Computed values

## HoIr [Pm-3m]
PET-OMat (a learned potential that was trained on PBE), at its own relaxed structure and not DFT's results
V/N: 19.8 Å³/atom
lab value: volume 19.36 Å³/atom (diffraction)

## vanadium(III) chloride [R$\bar{3}$, rhombohedral]
PBE0 results
V/N: 27.6 Å³/atom
lab value: volume 22.62 Å³/atom (diffraction)

## T′-Nd2CuO4 [I4/mmm]
revTPSS results
V/N: 13.6 Å³/atom
lab value: volume 13.53 Å³/atom (diffraction)

## B2 cobalt aluminide [Pm$\bar{3}$m, cubic]
OFR2 results
V/N: 11.2 Å³/atom

## La3Ni [Pnma]
r²SCAN0 results
V/N: 32.1 Å³/atom

## hexagonal Sc$_3$In
AM05 results
V/N: 22.4 Å³/atom
lab value: volume 23.13 Å³/atom (diffraction)

## alpha-beryllium hydride
PBE results
V/N: 7.9 Å³/atom
lab value: volume 8.09 Å³/atom (diffraction)

## LiBa$_4$Ga$_5$Se$_{12}$ [P$\bar{4}$2$_1$c, tetragonal]
HSE06 results
V/N: 28.1 Å³/atom
lab value: volume 27.35 Å³/atom (93 K, diffraction)

## VCo$_3$ [P6$_3$/mmc, hexagonal]
LAK results
V/N: 12.3 Å³/atom
lab value: VCo3 (P6/mmm): volume 11.21 Å³/atom (diffraction)

## Zn$_2$In$_2$S$_5$ [R3m, rhombohedral]
rVV10 results
V/N: 22.9 Å³/atom
lab value: volume 22.00 Å³/atom (diffraction)

## terbium iron garnet [Ia$\bar{3}$d, cubic]
optB88-vdW results
V/N: 11.9 Å³/atom
lab value: volume 12.02 Å³/atom (diffraction)

## Cd$_4$As$_2$I$_3$ [Pa$\bar{3}$, cubic]
r²SCAN0 results
V/N: 31.2 Å³/atom
lab value: volume 30.46 Å³/atom (diffraction)

## LiCu$_3$TiS$_4$ [P$\bar{4}$3m, cubic]
HSEsol results
V/N: 18.0 Å³/atom

## Pd2MnSn [Fm-3m]
optB86b-vdW results
V/N: 16.1 Å³/atom
lab value: volume 16.25 Å³/atom (diffraction)

## gold monoiodide [P4$_2$/ncm, tetragonal]
rev-vdW-DF2 results
V/N: 32.2 Å³/atom
lab value: volume 32.48 Å³/atom (diffraction)

## L21 Rh$_2$CuSn
B3LYP results
V/N: 15.2 Å³/atom
lab value: volume 14.51 Å³/atom (diffraction)

## Li$_2$WO$_3$(TeO$_3$) [P2$_1$/c, monoclinic]
RPBE results
V/N: 13.5 Å³/atom
lab value: volume 12.21 Å³/atom (293 K, diffraction)

## K2SiO3 [P21/c]
r2SCAN results
V/N: 16.7 Å³/atom
lab value: volume 16.80 Å³/atom (diffraction)

## K$_2$Sn$_2$S$_5$ [C2/c, monoclinic]
r²SCAN+D3 results
V/N: 26.1 Å³/atom

## CeNi2Al3 [P6/mmm]
revPBE results
V/N: 16.6 Å³/atom

## K2Mn(SO4)2·2H2O [P-1]
r²SCAN+D3 results
remark: D3 may have made this false
V/N: 11.7 Å³/atom
lab value: volume 11.94 Å³/atom (diffraction)

## alpha-thorium dicarbide [C2/c, monoclinic]
r²SCAN+D4 results
V/N: 15.5 Å³/atom
lab value: volume 14.69 Å³/atom (diffraction)

## alpha-PbAlO(BO$_3$)
HSE06+D3 results
V/N: 11.3 Å³/atom
lab value: volume 11.33 Å³/atom (diffraction)

## chalcopyrite copper aluminium diselenide
PBEsol results
V/N: 21.3 Å³/atom
lab value: volume 21.54 Å³/atom (diffraction)